crystal  symmetry  system  method  remark  average volume per atom [Å^3/atom]  expt.
IrSiP  Pmn21  +0.75% biaxial strain in the (010) plane  r2SCAN meta-GGA  -  15.4  -
C3S8  P-1, no. 2  at 1 GPa  rVV10  -  19.4  C3S8 (P-1) at ambient pressure: volume 20.98 Å³/atom (diffraction)
Mo3Co2NiSi3  P3m1, no. 156  -  DFT (PBEsol)  -  14.0  -
BaYLiTe3  P21/m, no. 11  -  DFT (PBEsol)  -  32.5  -
β-oxygen (O)  -  -  CHGNet 0.3.0+D3(BJ) (machine-learned potential)  doubtful: it relaxed to a cell whose proportions differ from the given one's by over 8%  21.0  -
MgZn2HgSe4  Aem2, no. 39  -  PET-OMAD-S (machine-learned potential)  -  24.7  -
Sc3CoAg2  P4/mmm, no. 123  +2.25% biaxial strain in the (001) plane  PET-OMat-S (machine-learned potential)  -  18.9  -
C15 NbCo2  Fd-3m, no. 227  -  DFT-LDA  -  11.9  volume 12.95 Å³/atom (diffraction)
HfCu4Zn  F-43m, no. 216  -  OFR2  -  13.2  -
SnGe9Si2  P-4m2, no. 115  -  r2SCAN meta-GGA  -  23.2  -
AgGaSe2  Ibam  -  DFT (PBEsol)  -  22.8  AgGaSe2 (I-42d): volume 24.26 Å³/atom (diffraction)
Ga3Al3N5P  Pmm2, no. 25  -  SevenNet-0 (machine-learned potential)  -  12.6  -